{"compound": "Ba2CaAu4Ge3 (barium calcium gold germanide)", "space_group": "#115", "method": "r2SCAN", "volume per atom [A^3/atom]": 24.3}
{"compound": "Sr4InSnN2 (strontium indium tin nitride)", "space_group": "#38", "method": "r²SCAN+rVV10", "volume per atom [A^3/atom]": 25.3}
{"compound": "Y3Ni2IrIn3 intermetallic", "space_group": "#189", "method": "r2SCAN", "volume per atom [A^3/atom]": 20.7}
{"compound": "Cs3Cu2NpBr9", "space_group": "P-3m1", "method": "r²SCAN+U+rVV10", "volume per atom [A^3/atom]": 32.5}
{"compound": "K2ClF6", "space_group": "#12", "method": "r2SCAN", "volume per atom [A^3/atom]": 15.0}
{"compound": "CdMnSe2 (cadmium manganese selenide)", "space_group": "#156", "method": "r²SCAN+rVV10", "volume per atom [A^3/atom]": 26.5}
{"compound": "Cs4Au2HBr", "space_group": "P2/m", "method": "r²SCAN+rVV10", "volume per atom [A^3/atom]": 43.1}
{"compound": "Hf3TiIn4 intermetallic", "space_group": "#53", "method": "r2SCAN", "volume per atom [A^3/atom]": 21.3}
{"compound": "MnNi2Cu intermetallic", "space_group": "#139", "method": "r2SCAN", "volume per atom [A^3/atom]": 11.4}
{"compound": "Hf3AlB8", "space_group": "P6/mmm", "method": "r2SCAN", "volume per atom [A^3/atom]": 9.6}
{"compound": "Ba3P3I2", "space_group": "Pnma", "method": "r²SCAN+rVV10", "volume per atom [A^3/atom]": 34.7, "experiment": "volume = 35.46 Å³/atom (diffraction)"}
{"compound": "Ce5Si3 (cerium silicide)", "space_group": "#193", "method": "r2SCAN", "volume per atom [A^3/atom]": 27.4}